Simulation summary

LiMg2TcN4 in Pmn21 / r2SCAN / cell volume per atom: 12.5 Å^3/atom
Hg<sub>3</sub>CdAs<sub>2</sub>I<sub>2</sub> in Pmc2<sub>1</sub>, no. 26 / r²SCAN+rVV10 / cell volume per atom: 32.8 Å^3/atom
Ca<sub>2</sub>HgGa intermetallic in Fm-3m, no. 225 / r2SCAN / cell volume per atom: 25.5 Å^3/atom
PdSn<sub>4</sub> intermetallic in Ccce, no. 68 / r2SCAN / cell volume per atom: 24.1 Å^3/atom; vs measured: volume = 23.55 Å³/atom (diffraction)
1T'''-MoS<sub>2</sub> / r²SCAN+D4 / cell volume per atom: 18.5 Å^3/atom; vs measured: MoS2 (R3m): volume = 17.68 Å³/atom (diffraction)
SnAsBr in P3m1, no. 156 / r²SCAN+rVV10 / cell volume per atom: 31.8 Å^3/atom
Na2AuAs in Cmcm / r²SCAN+rVV10 / cell volume per atom: 22.0 Å^3/atom
BaPd3Ga2 in P6/mmm / r2SCAN / cell volume per atom: 19.3 Å^3/atom
YbHgPb intermetallic in P6<sub>3</sub>/mmc, no. 194 / r2SCAN / cell volume per atom: 26.9 Å^3/atom
SrGa2H2 in P-3m1 / r2SCAN / cell volume per atom: 15.7 Å^3/atom; vs measured: volume = 15.71 Å³/atom (diffraction)
hafnium molybdenum boride Hf<sub>2</sub>MoB<sub>2</sub> in P4/mbm, no. 127 / PBEsol / cell volume per atom: 13.0 Å^3/atom
YSc2Se3Cl3 in P-1 / r²SCAN+rVV10 / cell volume per atom: 25.9 Å^3/atom
silver tungsten sulfide Ag<sub>2</sub>WS<sub>4</sub> in I-4, no. 82 / r2SCAN / cell volume per atom: 23.7 Å^3/atom
NiPtCuGa intermetallic in P4/nmm, no. 129 / PBEsol / cell volume per atom: 12.6 Å^3/atom
Ca<sub>2</sub>NiHg intermetallic in Fm-3m, no. 225 / r2SCAN / cell volume per atom: 23.1 Å^3/atom
Li2IrC in Immm / r2SCAN / cell volume per atom: 11.9 Å^3/atom
LiReOs<sub>4</sub>Ir<sub>2</sub> intermetallic in P-6m2, no. 187 / r2SCAN / cell volume per atom: 14.1 Å^3/atom
PbTeO4 in C2/c / HSE06 / cell volume per atom: 13.5 Å^3/atom
LiZn<sub>3</sub>AsSe<sub>2</sub> in Imm2, no. 44 / HSE06 / cell volume per atom: 20.9 Å^3/atom
Sr<sub>2</sub>ZnGeN in P2<sub>1</sub>/m, no. 11 / r²SCAN+rVV10 / cell volume per atom: 22.9 Å^3/atom
ScTeCl in Pmmn / r2SCAN / cell volume per atom: 29.9 Å^3/atom
KSn3SbTe5 in R3m / r2SCAN / cell volume per atom: 34.1 Å^3/atom
Li<sub>5</sub>SbO<sub>5</sub> in C2/m, no. 12 / r²SCAN+rVV10 / cell volume per atom: 9.6 Å^3/atom; vs measured: volume = 9.64 Å³/atom (diffraction)
InSb<sub>2</sub>S<sub>4</sub>Cl in C2/m, no. 12 / HSE06+D3 / cell volume per atom: 23.1 Å^3/atom; vs measured: volume = 24.32 Å³/atom (293 K, diffraction)